| compound | space group | case | functional | remark | result | expt. |
|---|---|---|---|---|---|---|
| (10-10)-oriented Sr2MgH6 surface | P-3m1 | 14.1 Å film | PBE0@PBE | - | electron affinity (EA) 0.71 eV | - |
| Hf4Se7Te | Pm | Se-site Br (site 4 of 7), 1 in 14 | LAK | doubtful: it includes the strain energy of another functional's geometry | substitution energy E_sub 0.14 eV | - |
| LuInTa2O8 | P2 | - | SevenNet-l3i5 (machine-learned potential) | - | average volume per atom 12.6 Å³/atom | - |
| germanium telluride | Ibam | - | rev-vdW-DF2 | doubtful: the gap is so narrow that the bands may be crossed or inverted | theoretical bandgap 0.03 eV | GeTe (amorphous): optical gap = 0.7 eV (298 K, Tauc gap) |
| (11-20)-oriented PbSn surface | R-3m | 8.5 Å film | DFT-PBE | - | electron work function 3.49 eV | - |
| CuAl3 | C2/m | Al-site Ga (next to 8 Al and 4 Cu), 3.33% Ga | DFT-PBE | - | density of states within about 0.4 eV of the Fermi energy 0.340 states/eV per atom | - |
| (100)-oriented rutile vanadium dioxide surface | P42/mnm | 6.9 Å film | DFT-PBEsol | doubtful | surface energy σ 0.76 J/m^2 | - |
| GaInN2 | R-3m | - | hybrid DFT (HSE06) | - | theoretical bandgap 1.73 eV | In0.5Ga0.5N (alloy, wurtzite, P63mc): band gap = 1.75 eV (film, 295 K, optical absorption) |
| diamond cubic Si | Fd-3m | neutral Li interstitial, 54-atom cell, from the pure elements | WC | doubtful: it includes the strain energy of another functional's geometry | defect formation enthalpy ΔHf 0.27 eV | - |
| InAlB2Sb4 | Cm | - | DFT-PBEsol | - | average volume per atom 24.5 Å³/atom | - |
| AgAuCd2Sb2 | P-4m2 | - | PET-OMAD-S (machine-learned potential) | - | ΔE_mix vs. F-43m AuCdSb and F-43m AgCdSb 3.859 meV atom⁻¹ | - |
| Pd2SiGe | Pmc21 | Si-site Al, 1 in 8 | DFT (r2SCAN) | - | density of states within about 0.4 eV of the Fermi energy 0.246 states/eV per atom | - |
| rock-salt NaF | Fm-3m | (001) surface, 9.0 Å film | DFT (LDA) | - | surface energy σ 0.40 J/m^2 | - |
| CdZnAl3GaO8 | P-1 | - | RPBE | doubtful: it includes the strain energy of another functional's geometry | ΔE_mix vs. C2/m CdZnGa4O8 and C2/m CdZnAl4O8 4.635 meV atom⁻¹ | - |
| Mg2SnSiN4 | I-4 | (100) surface, 4.7 Å film | DFT-PBE | - | mean nearest-neighbour distance 1.905 Å; film thickness t from the outermost nuclear positions 2.558 Å; shortest interatomic distance d_min 1.751 Å | - |
| (110)-oriented Ti2ZnSi surface | Pmmm | 9.0 Å film | DFT-PBEsol | - | surface energy σ 2.03 J/m^2 | - |